Formula	Space group	Case	expt.	Functional	Result
ErNiSn	Pnma	-	-	r²SCAN	bandwidth of hyperbolic dispersion 0.00 eV; C* 5; L* 72; a* (CIE 1976 L*a*b*) 4; colour coordinate b* 2; lowest principal plasma energy 3.28 eV
AlSe	R3m	temperature: 300	-	HSE06+D3	HSE06 lattice thermal conductivity κ_lat in the c direction at 300 K from the phonon Boltzmann equation 2.57 W m⁻¹ K⁻¹
Ho2CdTe4	Fd-3m	-	-	r²SCAN	phonon thermal conductivity κph in the direction where it is highest, from the Boltzmann equation with r2SCAN at 300 K 2.33 W m⁻¹ K⁻¹
Y2ZrO5	Pnma	-	-	r²SCAN	bulk modulus B 159 GPa
Tl3AgTe2	P2_1/c	-	-	r²SCAN+rVV10	net spin moment 0.0 μB per atom
RbSr2BiO5(011) slab	Immm	-	-	r²SCAN+rVV10	surface energy σ 0.8 J/m2
Pr2NCl(10-10) slab	P6_3/mmc	-	-	r²SCAN+rVV10	work function φ 2.7 eV
Sc3Sb2Se(10-1) slab	C2/m	-	-	r²SCAN+rVV10	work function φ 3.7 eV
TaNi4P2	P42/mnm	(111) surface, no spin	-	r²SCAN	surface energy σ 1.9 J/m2
RbPt4Sn12	Im-3	-	-	r²SCAN	formation energy from the elements -0.3 eV atom⁻¹
potassium thiotellurite	P2_1/c	-	volume = 31.75 Å³/atom (293 K, diffraction)	r²SCAN	V/N 32 Å³ per atom
bcc vanadium	-	-	-	PBEsol	line resistivity at 8 nm linewidth and 300 K (square cross-section) 26.6 micro-ohm cm